Calculated properties

According to r2SCAN, for the best-conducting or the mean polarisation, β-AlLi [Fd-3m] (remark: above a zero of ε1 at 0.52 eV that is too damped to count) has an energy of the lowest plasmon for the best-conducting or the mean polarisation of 13.58 eV.
At the r2SCAN+D4 level, WO2Cl2 [Fmm2] shows a static dielectric constant of 7.2.
According to r2SCAN, AgI [P3m1] has a net magnetic moment of 0.00 μB/atom.
According to r2SCAN, of the electrons alone, at long wavelengths, Al<sub>2</sub>SeS<sub>4</sub> [I4/m] has a birefringence of 0.657 and a refractive index of 2.639.
According to r2SCAN, LaMgPb [I4/mmm] has a density of 6.86 g/cm³, an energy above competing phases of -59 meV/atom and a states at Fermi level of 0.44 per eV per atom.
At the r2SCAN level, ZrNbGe2 [Cmcm] shows a volume of 18.7 Å³/atom.
According to PBEsol, NiHfSiH [P-6m2] has a volume of 11.4 Å³/atom.
According to r2SCAN+rVV10, vacancy-ordered double perovskite SnCs<sub>2</sub>Cl<sub>6</sub> has a volume of 30.2 Å³/atom. Measurements on it find a volume of 30.78 Å³/atom (diffraction).
At the r2SCAN+rVV10 level, SiH<sub>2</sub> [Pnma] shows a net magnetic moment of 0.00 μB/atom.
At the r2SCAN level, SrSn3S4 [R3m] shows a density of 4.33 g/cm³ and a cohesive energy of 3.88 eV/atom.
At the linear response in r2SCAN level, ThAl2Ge2 [P-3m1] shows an electron-phonon coupling λ of 0.53.
At the the learned potential PET-MAD, at its own relaxed structure and not DFT's level, SnPdCa [F-43m] shows a volume in a learned potential, at its own relaxed structure of 25.03 Å³ per atom, a formation energy in a learned potential, at its own relaxed structures of -0.683 eV per atom and an energy above rivals in a learned potential, at its own relaxed structures of 160 meV per atom.